r²SCAN+rVV10 run on Ge₂Te₃ (#1) finished: density = 4.98 g/cm³, energy above competing phases = 18 meV/atom, cohesive energy = 3.16 eV/atom
r2SCAN run on SiC (#164) finished: shear modulus = 185 GPa, Young's modulus = 432 GPa [experiment: SiC (phase not stated): shear modulus = 192 GPa, Young's modulus = 410 GPa (ceramic, sintered)]
r²SCAN+rVV10 run on HfOS (C2/m) finished: magnetic moment = 0.00 μB/atom
r²SCAN+rVV10 run on PtTl₂As₄Se₈ (#2) finished: magnetic moment = 0.00 μB/atom
Boltzmann equation in r²SCAN+U run on VMnAgO₅ (#55), temperature: 300 (remark: without scattering by spins) finished: mean lattice thermal conductivity in r2SCAN+U at 300 K = 3.33 W/(m K), lattice thermal conductivity in its worst direction at 300 K by the Boltzmann equation in r2SCAN+U = 2.66 W/(m K), ratio of the best direction's lattice thermal conductivity to the worst's at 300 K by the Boltzmann equation in r2SCAN+U = 1.60
r²SCAN+DMFT at 600 K with no U on the anions and a fixed double counting, paramagnetic, from the conductivity under 0.5 eV run on Fe₅Co₂S₈ (#111), double counting: fixed, bands: r2scan, kelvin: 600, wavelength: 5000 finished: plasma energy of the conductivity under 0.5 eV by DMFT = 3.88 eV
r2SCAN run on NiCoZr₂GeSb (#160) finished: magnetic moment = 0.00 μB/atom
HSE06 run on Pt₃PdSi₄S₄ (#146) finished: calculated least direct gap = 1.96 eV
r²SCAN, at 300 K with vibrations run on Re₆Sr₄O₁₉ (#164) finished: volume at 300 K with vibrations by r2SCAN = 14.43 Å³ per atom
r²SCAN+rVV10 run on InGe₂S (#164) finished: shear modulus = 27 GPa, Young's modulus = 67 GPa
r²SCAN+U run on Cr₈O₂₁ (#2) finished: density = 3.08 g/cm³, energy above competing phases = 38 meV/atom
r²SCAN+U run on NiN₂O₆ (#205) (remark: the magnetic order is undecided) finished: magnetic moment = 0.22 μB/atom
vdW-DF3-opt2 run on NdLiTe₅Se (#59) finished: formation energy = -0.73 eV/atom
the Boltzmann equation for a metal (on r²SCAN's electron-phonon coupling, with PBEsol's spin-orbit correction) run on Sc₃Sb₂Te (#194), spin-orbit: if heavy finished: phonon-limited resistivity at 300 K in r2SCAN, with any correction for spin-orbit coupling = 27.81 μΩ cm, phonon-limited resistivity at 300 K along the best direction = 19.98 μΩ cm, ratio of the highest to the lowest resistivity by direction = 6.44, mean free path of electrons at 300 K in r2SCAN, with any correction for spin-orbit coupling = 11.0 nm, Drude lifetime of the electrons at 300 K in r2SCAN, with any correction for spin-orbit coupling = 23.1 fs, resistivity at 300 K of a square wire 8 nm wide in r2SCAN, with any correction for spin-orbit coupling = 39.0 μΩ cm
derived from AMSET without the carriers' screening of phonons (r²SCAN's bands fitted to HSE06's, with spin-orbit coupling), and from the phonons' Boltzmann equation (r²SCAN+rVV10) run on Sn₂ZrSe₄ (#55), temperature: 300 finished: peak figure of merit with electrons at 900 K for the lattice scaled from 300 K = 1.69
r²SCAN+rVV10 run on Mo₁₁Zn₅Na₆N₂₂ (#156) finished: width of the clear window above the lowest plasmon = 0.00 eV, width of the hyperbolic range of photon energy = 0.58 eV, chroma C* = 4, lightness L* = 64, redness a* = 0.00, yellowness b* = -4
Meep, on r²SCAN with the gap of HSE06 run on Be₃Zn₅Te₈ (#81) finished: efficiency of a flat lens's zone at 633 nm = 79 %
r²SCAN+rVV10 with the gap of HSE06, with independent particles run on SnMg₂Te₄ (#82) finished: film's extinction coefficient k at 248 nm = 1.78, film's refractive index n at 248 nm = 2.83
phonons alone in r²SCAN, at 300 K run on Mo₄Nb₇Hf (#164) finished: mean free path of electrons at 300 K in r2SCAN = 3.8 nm
r2SCAN run on Mo₃NaO₈ (#38) finished: shear modulus = 90 GPa, Young's modulus = 235 GPa
r2SCAN run on Au₅Gd₃O₁₂ (#15) finished: formation energy = -1.56 eV/atom
r²SCAN+rVV10 run on SrCuAsH (P4/nmm) finished: least plasma energy over polarisations = 1.88 eV, ratio of the second-greatest to the greatest of the three principal plasma energies = 1, share of sunlight that a flat surface absorbs = 59 %, transmittance of daylight through a film 10 nm thick = 68 %, plasmonic quality −ε1/ε2 at 1064 nm = 5.24, reflectance at 1064 nm = 80 %
r2SCAN run on RbHg2AlTe4 (P3121) finished: volume = 37.3 Å³/atom
PBEsol, with HSE06's band energies run on AlCuTeSe (#9), carriers: electrons finished: electron mobility from full matrix elements, along the best axis = 1800 cm²/(V s), weighted electron mobility, the mobility times the density-of-states mass to the power 3/2 = 110 cm²/(V s), momentum relaxation time of electrons = 160 fs, size of the Seebeck coefficient with 10¹⁸ electrons per cm³, by that model = 220 μV/K, acoustic phonons' share of the electrons' resistance, to the nearest 5% = 5 %, electrons' density-of-states mass on HSE06's bands = 0.16 mₑ
a thermal average over PBEsol's bands (fitted to HSE06's) run on ZnH₂ (#136), carriers: electrons finished: electrons' conductivity mass on HSE06's bands = 0.279 mₑ
r²SCAN+rVV10 run on Na₅Ge₂Se₅ (#2) finished: shear modulus = 15 GPa, Young's modulus = 37 GPa
r2SCAN run on calcite-type ScBO₃ (#167), temperature: 300 finished: lattice thermal conductivity in its best direction at 300 K by the Boltzmann equation in r2SCAN = 18.33 W/(m K), mean lattice thermal conductivity with one isotope of each element at 300 K by the Boltzmann equation in r2SCAN = 18.13 W/(m K), share of the heat-carrying phonons' scattering that is by four-phonon collisions at 300 K by the Boltzmann equation in r2SCAN = 5.0 %, free path beyond which half of the heat is carried at 300 K by the Boltzmann equation in r2SCAN = 32.9 nm, lattice thermal conductivity along a at 300 K by the Boltzmann equation in r2SCAN = 18.33 W/(m K), lattice thermal conductivity along b at 300 K by the Boltzmann equation in r2SCAN = 18.33 W/(m K) [experiment: thermal conductivity = 23 W/(m K) (along c, 300 K, absolute steady-state longitudinal heat flow)]
Boltzmann equation in the hybrid HSE06 run on NiBr₂O₆ (#4), temperature: 300 finished: mean width of the phonons, as a share of their frequency, at 300 K by the Boltzmann equation in HSE06 = 6.00 %, share of the lattice thermal conductivity that is tunnelling between modes at 300 K by the Boltzmann equation in HSE06 = 33.00 %
r²SCAN+rVV10 run on BiLuSe₂(01-18) (#166) (remark: perhaps lowered by a distortion) finished: surface energy = 0.38 J/m2
a calculation of effective masses (r²SCAN on HSE06's structure, without spin-orbit coupling) run on AuLi₂PO₄ (#31) finished: distance from the electrons' edge to the other spin's = 0.00 eV, electrons' distance to the next band at their edge = 1.48 eV, holes' least distance to the next band, among the states near their edge = 0.00 eV, hole mass in the lightest direction = 0.92 mₑ, hole mass in the heaviest direction = 5.27 mₑ, distance from the holes' edge to the other spin's = 0.00 eV
r2SCAN run on AlGe₂Si₂As(11-21) (#156) (remark: may be polar) finished: surface energy = 1.25 J/m2
r2SCAN run on CdBiBa₂O₆ (#148) finished: volume = 15.5 Å³/atom